r2SCAN predicts that monoclinic Pd₂Pt₃Te in C2/m, monoclinic has a V/N of 16.4 Å^3/atom.
r2SCAN gives CoFePd3Ni3 in P4mm a V/N of 12.6 Å^3/atom.
PBEsol predicts that monoclinic ordered Cd₂SnSe₀.₅S₃.₅ in Pm, monoclinic has a V/N of 26.1 Å^3/atom.
r2SCAN gives orthorhombic Sc₅BiSb₃Te in Cmcm, orthorhombic a V/N of 25.9 Å^3/atom.
r2SCAN gives monoclinic Zr₃Ti₂Al₃ in C2, monoclinic a V/N of 18.7 Å^3/atom.
r2SCAN gives monoclinic NbVCu₄ in C2/m, monoclinic a V/N of 12.9 Å^3/atom.
r2SCAN gives tetragonal ZrNiSi in I4/mmm, tetragonal a V/N of 15.1 Å^3/atom.
PBEsol predicts that orthorhombic SnCd₄SeTe₄ in Fmmm, orthorhombic has a V/N of 26.8 Å^3/atom.
HSE06 predicts that triclinic K₄ThSe₄ in P-1, triclinic has a V/N of 37.4 Å^3/atom.
PBEsol gives La3RhPt2Sn3 in P-62m a V/N of 22.8 Å^3/atom.
r2SCAN predicts that monoclinic Zr₂CoS₄ in Cm, monoclinic has a V/N of 19.3 Å^3/atom.
PET-OMAD-S (machine-learned potential) gives orthorhombic ordered PbSnSe₀.₅S₀.₅Te in Pmm2, orthorhombic a V/N of 29.4 Å^3/atom.
LDA gives tetragonal ordered Zr₀.₅Ti₀.₅CoNi₆ in I4/mmm, tetragonal a V/N of 10.8 Å^3/atom.
As measured, Fe3Si (Fm-3m) has a volume of 11.24 Å³/atom (diffraction). PBEsol predicts that Fe3Si in Fm-3m has a V/N of 10.6 Å^3/atom.
r2SCAN gives Pd4Cd5 in I4/mmm a V/N of 17.5 Å^3/atom.
PBEsol predicts that TiCu3 in Fm-3m has a V/N of 12.4 Å^3/atom.
Experimentally, In2Si2O7 (C2/m) has a volume of 11.89 Å³/atom (300 K, diffraction). r2SCAN gives pyrochlore-type indium pyrosilicate a V/N of 9.6 Å^3/atom.
As measured, TlF (Pma2) has a volume of 20.52 Å³/atom (diffraction). HSE06 gives orthorhombic thallous fluoride (TlF) in Pmmn, orthorhombic a V/N of 26.3 Å^3/atom.
r2SCAN predicts that orthorhombic Sc₂IrRu₃As₄ in C222, orthorhombic has a V/N of 16.7 Å^3/atom.
r2SCAN gives hexagonal Nb₃Pd₂Al₃ in P-62m, hexagonal a V/N of 16.9 Å^3/atom.
rev-vdW-DF2 predicts that monoclinic ordered ZrSe₀.₇₅Te₁.₂₅ in Pm, monoclinic has a V/N of 28.2 Å^3/atom.
vdW-DF2 predicts that Pt3ZnPbSb in Amm2 has a V/N of 23.0 Å^3/atom.
PBEsol gives monoclinic La₃Li₃Bi₃Sb in Cc, monoclinic a V/N of 25.3 Å^3/atom.
PBEsol predicts that monoclinic ordered CuAlSTe₀.₇₅Se₀.₂₅ in Pm, monoclinic has a V/N of 21.5 Å^3/atom.
r2SCAN+D3(BJ) gives In5AlAs6 in P31m a V/N of 27.0 Å^3/atom.
CHGNet 0.3.0 (machine-learned potential) gives monoclinic SrMn₂F₆ in C2/m, monoclinic (remark: not the ground state) a V/N of 16.5 Å^3/atom.
HSE06 gives In4GaP3Sb2 in Imm2 a V/N of 28.0 Å^3/atom.
r2SCAN predicts that Ga4Al2N3P3 in R3 has a V/N of 15.3 Å^3/atom.
r2SCAN gives tetragonal ordered Hf₀.₅Ti₀.₅NbGe in I4mm, tetragonal a V/N of 17.6 Å^3/atom.
r2SCAN gives orthorhombic NaCu₃ZrSe₂S₂ in Cmm2, orthorhombic a V/N of 22.0 Å^3/atom.
PBEsol predicts that tetragonal LaTeCl in P4/nmm, tetragonal has a V/N of 27.4 Å^3/atom.
PBEsol gives Hf2NiAsP in P63/mmc a V/N of 15.9 Å^3/atom.